First-principles data

Compound, Space group, System, measured, Theory, Remark, Result
CuAu-ordered Ga2AsSb, P-4m2, "(001) in-plane biaxial strain of +3%, no out-of-plane cell relaxation", -, PET-OMat-S (machine-learned potential), -, wavenumber of the lowest-lying optical phonon at the Brillouin zone centre (negative if imaginary) 65.77 cm^-1
cubic WO2, Pa-3, -, WO2 (P21/c): volume 11.09 Å³/atom (diffraction), DFT-PBEsol, -, mean atomic volume 10.1 A^3/atom
trigonal Ga3InSe2S2, P3m1, uniaxial strain ε = -3% along [1-100], -, r2SCAN+D4, -, mean atomic volume 24.0 A^3/atom
GaAlN2, Cm, Cm order with 50% unlike pairs, -, DFT-PBE, -, "mass per unit volume 4.626 g cm⁻³; average nearest-neighbor distance 1.918 angstrom; a-axis lattice constant 11.65 angstrom; cell length b 3.173 angstrom; lattice parameter c 7.522 angstrom; ∠(a, c) of the conventional cell 105.0 deg"
rhombohedral InTe, R3m, -, -, PET-OMat-S+D3(BJ) (machine-learned potential), without LO-TO splitting, top zone-centre optical mode 201 cm^-1
hexagonal AlB2, P6/mmm, (10-10) in-plane biaxial strain of +1.5%, "unstrained AlB2 (hexagonal AlB2-type, P6/mmm): highest zone-centre phonon 980 cm⁻¹ (Raman scattering)", PET-OMAD-S (machine-learned potential), without LO-TO splitting, top zone-centre optical mode 944 cm^-1
hexagonal In2SbBr, P-6m2, -, -, PBE+D3(BJ), -, mean atomic volume 40.8 A^3/atom
monoclinic Al6NbCo, C2/m, -, -, PET-OMat-S (machine-learned potential), -, B_0 122 GPa
trigonal ZnS, P3m1, (0001) in-plane biaxial strain of -3%, unstrained ZnS (phase not stated): electron mass 0.28 m_e (at Γ), DFT-PBEsol, -, average electron effective mass 0.18 m0
orthorhombic ReMo3S8, Pmm2, (010) in-plane biaxial strain of -3%, -, PBE+D3(BJ), -, maximum first-shell bond length around sulfur 2.417 angstrom; lattice strain perpendicular to the (010) planes 1.323 %
cubic InTi3N, Pm-3m, uniaxial strain ε = +1.5% along [110], -, DFT-PBEsol, -, E_strain 0.317 meV per atom; σ_uniaxial (tensile > 0) 0.993 GPa
Ru5Cu3, Im-3m, -, -, DFT-PBEsol, -, mean atomic volume 12.9 A^3/atom
monoclinic SnK2GeCl6, Pm, (100) in-plane biaxial strain of -0.75%, -, PET-OMAD-S (machine-learned potential), -, mean atomic volume 29.1 A^3/atom
trigonal InSc2N3, P-3m1, (0001) in-plane biaxial strain of +1.2%, -, DFT-PBE, -, E_strain 4.222 meV per atom; half-trace of the in-plane stress tensor (compression negative) 5.029 GPa
YSc3O6, R3, +0.8% uniaxial strain along [0001], -, DFT-PBEsol, -, average transverse strain -0.124 %
trigonal PtTiRb4Br12, P-3m1, (0001) in-plane biaxial strain of -0.8%, -, DFT-PBEsol, -, lattice strain perpendicular to the (0001) planes 0.248 %
trigonal Bi2Pb2Se5, P-3m1, -, -, rev-vdW-DF2, without LO-TO splitting, top zone-centre optical mode 165 cm^-1
monoclinic Al5InP6, Cm, lattice parameters set to GaAl5P6 values, -, DFT-PBE, -, average nearest-neighbor distance 2.363 angstrom; average of the 4 shortest interatomic distances from the In site 2.502 angstrom
orthorhombic Hf2TiO6, C222, sheared by +3.6% between the [100] and [010] axes, -, DFT-PBEsol, -, E_strain 1.541 meV per atom; σ_shear 0.603 GPa
rhombohedral NbSi6C7, R3m, lattice parameters set to GeSi6C7 values, -, DFT-PBE, -, average nearest-neighbor distance 1.889 angstrom; average of the 4 shortest interatomic distances from the Nb site 2.055 angstrom
monoclinic Zn3HgSe2Te2, Pm, -, -, MACE-MPA-0 (machine-learned potential), -, "Hill shear modulus 19.36 GPa; VRH Young's modulus 50.78 GPa; Poisson's ratio (Voigt–Reuss–Hill average) 0.311; polycrystalline P-wave velocity 3.446 km/s; speed of sound (shear waves, polycrystal) 1.803 km/s; Debye temperature from elastic constants 197.2 K"
orthorhombic MnFeNaO4, Imma, -, -, DFT-r2SCAN, -, total magnetic moment per atom 0.29 μ_B/atom
rock salt InP, Fm-3m, -, "bulk modulus 130 GPa (NaCl, high-pressure phase, extrapolated to zero pressure, ADXD)", DFT (LDA), -, B_0 88 GPa
trigonal NbRuN2, P3m1, at 6 gigapascals, -, DFT-PBE, -, a-axis lattice constant 3.254 angstrom; lattice parameter c 5.355 angstrom; mass per unit volume 7.506 g cm⁻³; average nearest-neighbor distance 1.975 angstrom; minimum first-shell coordination distance d_min of N 1.898 angstrom; maximum first-shell bond length around nitrogen 2.126 angstrom
monoclinic Sn3GeO8, P2, uniaxial strain ε = +1% along [010], -, DFT-PBEsol, -, maximum first-shell bond length around oxygen 2.164 angstrom; average transverse strain -0.310 %
monoclinic NiFeMn4B4, C2/m, -, -, DFT-PBEsol, -, D(E) averaged from about 0.2 eV below to about 0.2 eV above E_F 0.895 states/eV per atom; DOS spin polarization near E_F 15.55 %; max. atomic spin moment m_s 1.655 Bohr magnetons
hexagonal NiCsCl3, P63/mmc, -, "optical gap 3.51 eV (powder, diffuse reflectance)", r2SCANh, -, calculated bandgap 3.66 eV
CdZnSe2, P-4m2, -, -, PBE+D4, -, mean atomic volume 25.6 A^3/atom
B2 MoTa, -, -, -, DFT (LDA), doubtful: it includes the strain energy of another functional's geometry, energy relative to the ordered Cmmm structure -88.81 meV per atom
WNbSe4, -, 2D form, -, r2SCAN+SOC, -, D(E) averaged from about 0.2 eV below to about 0.2 eV above E_F 0.484 states/eV per atom; average in-plane Young's modulus of the sheet 100.2 N/m
Sn3S4Se2, -, sheet, -, PBE0@PBE, -, calculated smallest direct gap 2.466 eV
rhombohedral ZnMg3O4, R-3m, (0001) in-plane biaxial strain of -1%, -, DFT-PBE, -, mean atomic volume 9.6 A^3/atom